Calculated properties

rhombohedral Mg$_{2}$LaTaO$_{6}$ (R$\bar{3}$), +2% equibiaxial strain in (0001) by HSE06@PBE -> calculated direct gap E$_{g}$,dir 5.762 eV
wurtzite CdSe, -1.2% equibiaxial strain in (0001) by GGA-PBE -> calculated band gap 0.5 eV [measured: unstrained CdSe (hexagonal, P63mc): band gap 1.7 eV]
tetragonal Hf$_{2}$ZrTiO$_{8}$ (P$\bar{4}$2m), +0.75% equibiaxial strain in (001) by LDA+U -> calculated direct gap E$_{g}$,dir 3.610 eV
hexagonal Ta$_{2}$NbN$_{3}$ (P$\bar{6}$2m) by GGA-PBE (remark: without LO-TO splitting) -> highest optical phonon frequency at Γ 688 1/cm
orthorhombic PtNiGe$_{2}$ (Pmc2$_{1}$), +1.2% equibiaxial strain in (001) by GGA-PBEsol (remark: doubtful) -> ΔE vs. the undeformed cell 2.633 meV per atom
phosgenite-type Pb$_{2}$CO$_{3}$Br$_{2}$, external pressure of 7.5 GPa by r²SCAN -> V/N 18 Å3/atom [measured: Pb2CO3Br2 (P4/mbm) at ambient pressure: volume 19.67 Å³/atom (diffraction)]
tetragonal SnTi$_{2}$N$_{2}$O (I4mm) by GGA-PBE -> density of states within about 0.2 eV of the Fermi energy 0.338 states/eV per atom
Fe2SbCl, sheet, on the lattice of Fe2AsCl by GGA-PBE -> magnetic moment 1.3 Bohr magnetons per atom